DFT results

- triclinic copper(II) tungstate, -1.2% biaxial strain parallel to (001): DFT (PBEsol) volume 11 Å³/atom; vs observed: unstrained CuWO4 (P-1): volume = 11.10 Å³/atom (diffraction)
- C2CrHfN2Ti2 in #8, Cm configuration, 29% heteroatomic pairs: HSE06 hybrid DFT net moment 0.3 μB/atom
- Fe5Ta3 in #155: r2SCAN meta-GGA computed band gap 0.0 eV
- Ge3In4Sr in #123: r2SCAN meta-GGA energy of formation -0.1 eV/atom
- Pt4Ag3Sn in I4/mmm, -2.4% biaxial strain in the (110) plane: PET-OMAD-S (machine-learned potential) energy relative to the unstrained cell 12.18 meV/atom, mean in-plane stress, positive in tension -5.032 GPa
- Pt5Ag3 in Amm2, +1% biaxial strain in the (001) plane, other dimensions held: HSE06 hybrid DFT density of states within about 0.2 eV of the Fermi level 0.584 states/eV per atom
- sodium hexafluoroiridate(IV) in #162: DFT (PBEsol) density of states within about 0.2 eV of the Fermi level 0.834 states/eV per atom, spin polarisation near the Fermi level -99.14 %, largest spin moment on one atom 0.488 μB
- Co2NiPt2 in #44, -2.25% biaxial (001) strain at constant perpendicular cell length: DFT (PBEsol) mean distance to the nearest neighbour 2.430 Å, shortest distance from Ni to its first shell of neighbours 2.336 Å, longest distance from Ni to its first shell of neighbours 2.965 Å
- BaVSSe2 in Amm2, spins ferromagnetic: r2SCAN meta-GGA energy of formation -1.5 eV/atom
- AgPtCu2 in P2/c, +2% biaxial strain in the (001) plane: DFT-LDA density of states within about 0.2 eV of the Fermi level 0.393 states/eV per atom
- BeNa2P2Pb in #156, -1% biaxial strain parallel to (0001): B1WC computed band gap 0.9 eV
- BaP2V in #129: PET-OMat-S (machine-learned potential) volume 24 Å³/atom
- CFKO3Sr in #187, -1% biaxial strain parallel to (0001): PET-OMAD-S (machine-learned potential) energy relative to the unstrained cell 1.201 meV/atom, mean in-plane stress, positive in tension -1.250 GPa
- HfZrTaNbSn2 in Ama2: HSE06 hybrid DFT (remark: doubtful: it includes the strain energy of another functional's geometry) energy relative to the C2 order 0.636 meV/atom
- GeH3Cl in Cmc21: DFT-LDA computed band gap 4.0 eV
- HgPbS2 in #166, external pressure of 1.5 GPa: PET-OMat-S (machine-learned potential) volume 24 Å³/atom
- TeTi7 in #225, external pressure of 6 GPa: r2SCAN meta-GGA volume 17 Å³/atom
- CoIrSi2V2 in #115, [110] axis strained uniaxially by +1%: HSE06 hybrid DFT computed band gap 1.2 eV
- HgTe in P3221: HSE03 computed smallest direct gap 1.306 eV, median energy of the optical transitions 3.281 eV; vs observed: HgTe (F-43m): band gap = 0.0 eV (300 K)
- HfZrSn2O8 in P422: WC computed smallest direct gap 2.919 eV
- Cd5OTe4 in I-4m2, at 2 GPa: AK13 hole mass (harmonic mean over directions) 0.995 m_e
- MoReSe4 in #65: DFT (PBEsol) energy of formation -0.1 eV/atom
- hcp ruthenium metal in #194, +1.6% biaxial strain parallel to (0001): sX-LDA computed band gap 0.0 eV; vs observed: unstrained Ru (P63/mmc): band gap = 0 eV (a metal, no gap)
- CoFeSe in #164: DFT-LDA net moment 1.0 μB/atom
- CFC-13 in #36, external pressure of 4.5 GPa: HSE06+BSE binding energy of the lowest direct exciton 3.603 eV, energy of the lowest bright exciton 7.205 eV, refractive index at 589 nm with excitons 1.602
- Cu8Fe in #139: EAM (force field) bulk modulus 137 GPa
- Ag3KRb2Sb2 in #166, -1% biaxial strain parallel to (10-10): DFT (PBEsol) energy relative to the unstrained cell 0.630 meV/atom, mean in-plane stress, positive in tension -0.313 GPa
- ordered Sn0.125Ge0.25Si0.625 in #25: DFT (PBEsol) volume 22 Å³/atom
- TlInF2 in Amm2: PET-MAD-S 1.6 (machine-learned potential) (remark: without LO-TO splitting) top optical phonon 264 cm-1
- Ti6W5Ru in Immm: MS0 density of states within about 0.4 eV of the Fermi level 1.261 states/eV per atom
- CuMoFe2Pt4 in P4/mmm, +0.75% biaxial strain in the (001) plane: CHGNet 0.3.0 (machine-learned potential) energy relative to the unstrained cell 0.381 meV/atom, mean in-plane stress, positive in tension 0.555 GPa
- Mo13TaTi2 in #123: PET-MAD-S 1.6 (machine-learned potential) lowest optical phonon at the zone centre (negative if imaginary) 118.5 cm⁻¹